DFT results

LDA gives the (110) surface of gamma-CuBr (F-43m) (4.0 Å film) a valence band maximum below the vacuum level of 4.81 eV.
PBE gives Ba1 Cu1 O3 Sr1 (Pmmn, no. 59) a mean atomic volume of 16.2 Å3/atom.
HSE06@PBE gives ordered MgSe0.25Te0.75 (P-4m2, no. 115) a calculated maximum gap around the Fermi energy of 3.032 eV and a calculated HOMO-LUMO gap of 3.032 eV.
PBEsol gives the (10-10) surface of wurtzite magnesium oxide (film 8.6 angstroms in thickness) an E_vac − E_CBM of 2.61 eV. Measurements on MgO (Fm-3m) find an electron affinity of 1 eV.
PBE gives the (0 1 0) surface of AlH3 (aluminum hydride) (Pnnm, no. 58) (film 3.7 angstroms in thickness) (remark: doubtful: it includes the strain energy of another functional's geometry) a surface energy γ of 0.44 J/m2.
PBE predicts that nitrogen-site carbon (site 1 of 2) in β-silicon nitride (on 1 of 16 sublattice sites) has a calculated maximum gap around the Fermi energy of 2.527 eV and a calculated HOMO-LUMO gap of 0.493 eV. In the lab, undoped Si3N4 (amorphous) shows a band gap of 5.0 eV (298 K).
PBEsol predicts that B1 Ga1 Sb2 (R3m, no. 160) has a density of states N(E) averaged over approximately EF ± 0.2 eV of 0.065 states/eV per atom.
r²SCAN gives indium-site cadmium (4-fold site) in Au4 In6 K1 (P-6m2, no. 187) (16.7% Cd doping) a unit cell dimension a of 8.160 Å, a c of 4.447 Å, a mean dopant–neighbour distance over the 4 closest atoms of 2.908 Å and a relative change in mean atomic volume of -0.391 %.
PBE0@PBE gives the (1 1 0) surface of zinc-blende ZnO (film 4.9 angstroms in thickness) an E_vac − E_CBM of 3.91 eV. In experiments on ZnO (phase not stated), the electron affinity is 4.1 eV (from conduction band level relative to vacuum).
MACE-MPA-0+D3(BJ) (machine-learned potential) gives Si2GeO6 (C222) an enthalpy of formation of -2.57 eV/atom.
PBE predicts that B-phase vanadium dioxide has a smallest interatomic separation of 1.693 Å.
PBEsol predicts that a neutral titanium-site vacancy in Ge4 Ti1 V1 (F222, no. 22) (36 atoms per supercell, pure elements as reference) has a formation enthalpy of 2.69 eV.
WC gives titanium-site indium (site 1 of 2) in Hf1 O8 Ti2 W1 (Pmm2, no. 25) (on 1 of 4 sublattice sites) (remark: doubtful: the cells may differ in a second way, such as a distortion that only some of them made, so their differences needn't come from the stated change) a density of states N(E) averaged over approximately EF ± 0.4 eV of 0.100 states/eV per atom.
HSE06 gives K2Te (Fm-3m) a calculated maximum gap around the Fermi energy of 2.955 eV and a calculated HOMO-LUMO gap of 2.955 eV.
LDA predicts that a neutral scandium self-interstitial in Cu2 In1 O4 Sc1 (P-3m1, no. 164) (32-atom simulation cell) has a maximum host-atom displacement Δr_max of 0.823 Å.
HSE03 gives the (11-20) surface of TiSiC2 (R3m) (4.8 Å film) a calculated band gap Eg of 0.60 eV.
MACE-MPA-0 (machine-learned potential) predicts that a neutral copper-site vacancy (site 1 of 2) in ordered Na0.5Li0.5CuO2 (P-1, no. 2) (24 atoms per supercell, pure elements as reference) has a formation enthalpy of 4.00 eV.
r2SCAN0 predicts that Ge1 O8 Zr3 (Cmmm, no. 65) has a calculated maximum gap around the Fermi energy of 5.144 eV and a calculated HOMO-LUMO gap of 5.144 eV.
PBEsol predicts that the (1 1 0) surface of Au1 In1 Pd1 Pt1 (Pmm2, no. 25) (film 9.5 angstroms in thickness) has a work function of 4.95 eV.
AM05 gives a neutral germanium-site vacancy in C1 Ge2 Si1 (P-4m2, no. 115) (32-atom simulation cell) a density of states N(E) averaged over approximately EF ± 0.4 eV of 0.199 states/eV per atom.
PBE gives Au3 Cu1 Mg4 Sn4 (P-43m, no. 215) a density of states N(E) averaged over approximately EF ± 0.4 eV of 0.345 states/eV per atom.
PBE gives Na2CuO2 (Immm) a calculated band gap Eg of 0.00 eV.
revPBE predicts that gallium-site zinc (next to 4 Sb) in Ga4 In2 P3 Sb3 (Pmm2, no. 25) (on 1 of 8 sublattice sites) has a density of states N(E) averaged over approximately EF ± 0.4 eV of 0.108 states/eV per atom.
r²SCAN predicts that the (0 1 0) surface of YScO3 (yttrium scandate) (P2_1/m, no. 11) (film 5.6 angstroms in thickness) has an E_vac − E_CBM of 1.16 eV.
HSE06@PBE gives a 2D sheet of Sb2Se3 (antimony selenide) (Pnma, no. 62) (thickness 1 layer) a calculated band gap Eg of 1.36 eV. Experimentally, bulk Sb2Se3 (Pnma) has a band gap of 1.2 eV (300 K).
PBE gives the (11-20) surface of Al2CO (aluminum monoxycarbide) (P-6m2, no. 187) (film 6.9 angstroms in thickness) an E_vac − E_CBM of 2.96 eV.
PBEsol predicts that the (11-20) surface of NaMoO2 (R-3m) (5.7 Å film) has a ⟨dNN⟩ of 2.049 Å, a slab thickness between the outermost nuclei of 5.001 Å and a smallest interatomic separation of 1.950 Å.
PBE predicts that a (110) thin film of GeSe2 (germanium diselenide) (thickness ~7 Å, O replacing the outermost Se atoms) has a work function of 4.76 eV.
HSE06@PBE predicts that the (0 1 0) surface of Ga1 In1 S3 (Cc, no. 9) (film 6.7 angstroms in thickness) has a calculated band gap Eg of 2.67 eV. Measurements on bulk Ga1 In1 S3 (P61) find a band gap of 2.73 eV (imaging spectroscopic ellipsometry).
PBE gives the (110) surface of ZrPtGe (F-43m) (4.3 Å film) an E_vac − E_CBM of 3.87 eV.
PBE+D3 gives Bi1 Sb1 Te3 (C2/m, no. 12) (remark: doubtful: the gap is so narrow that the bands may be crossed or inverted) a calculated band gap Eg of 0.14 eV.
HSE06@PBE gives a neutral Al-on-Ga antisite in Al2GaAs3 (Cc) (36-atom cell) a calculated maximum gap around the Fermi energy of 2.083 eV and a calculated HOMO-LUMO gap of 2.083 eV.